Computed values

Compound; Space group; System; Method; Remark; Result; experimental value
SnGeO4; #30; -; HSE06@PBE; -; theoretical smallest direct gap 3.159 eV; -
Sn2GeSeTe2; #164; biaxial ε∥ = +1.6%, (0001) plane; PBEsol; -; "lattice constant a 4.322 Å; lattice constant c 10.35 Å; density 6.387 g/cm³; mean distance to the nearest neighbour 2.987 Å; shortest distance from Ge to its first shell of neighbours 2.985 Å; longest distance from Ge to its first shell of neighbours 2.985 Å"; -
InSbSe2Te; #160; -; optB88-vdW; -; "elastic constant C11 56.67 GPa; elastic constant C12 43.14 GPa; elastic constant C13 19.72 GPa; elastic constant C33 34.99 GPa; elastic constant C44 2.68 GPa"; -
K3B2Nb3O12; #157; -; r2SCAN; -; theoretical smallest direct gap 2.814 eV; -
rhombohedral TaBiBa2O6; -; biaxial ε∥ = -1.6%, (0001) plane; SevenNet-0+D3(BJ) (machine-learned potential); -; lowest optical phonon at the zone centre (negative if imaginary) -56.13 cm⁻¹; -
Ga2Al3As5; R3m; -4.5% biaxial strain in the (10-10) plane; PET-OMat-S (machine-learned potential); -; "energy relative to the unstrained cell 43.06 meV/atom; mean in-plane stress, positive in tension -6.684 GPa"; -
FeB; #141; -; PBE; -; energy of formation -0.37 eV per atom; FeB (orthorhombic, Pnma): formation enthalpy -71.2 kJ/mol
In2Ge2O7; #227; biaxial ε∥ = -1%, (001) plane; PET-OMat-S (machine-learned potential); -; "energy relative to the unstrained cell 2.732 meV/atom; mean in-plane stress, positive in tension -4.069 GPa"; -
AlMn2B2 MAB phase; -; -; SevenNet-l3i5 (machine-learned potential); -; volume 9.1 Å³ per atom; volume 9.35 Å³/atom (diffraction)
NaCl-type SrS; -; P = 3 GPa; TASK; -; mean electron mass 0.42 electron masses; -
InAuCs2Br6; #225; -; LDA; -; lowest optical phonon at the zone centre (negative if imaginary) 25.43 cm⁻¹; -
Os2Nb; #227; -; SCAN; -; theoretical band gap 0.00 eV; Os2Nb (phase not stated): band gap 0 eV (a metal, no gap)
orthorhombic MnBiO3; -; -; PBE+U; -; net moment 0.80 μB per atom; MnBiO3 (phase not stated): saturation moment per atom 0.72 μB (polycrystal, bulk)
h-BN; #194; uniaxial strain ∥ [0001]: -1.6%; LDA; -; "energy relative to the unstrained cell 0.527 meV/atom; uniaxial stress, positive in tension -0.571 GPa"; -
Ni3Fe; #221; with the lattice vectors of FePd3; PBE; -; "density of states within about 0.2 eV of the Fermi level 0.964 states/eV per atom; mean Fermi velocity 2.608 10⁵ m/s; spin polarisation near the Fermi level -62.84 %; largest spin moment on one atom 3.178 μB"; unstrained Ni3Fe (Cu3Au type, Pm-3m): ordered moment 2.99 μB (for Fe, ordered state)
Sn2Fe6Hf3C; #164; -; LDA; doubtful: it includes the strain energy of another functional's geometry; energy of formation 0.00 eV per atom; -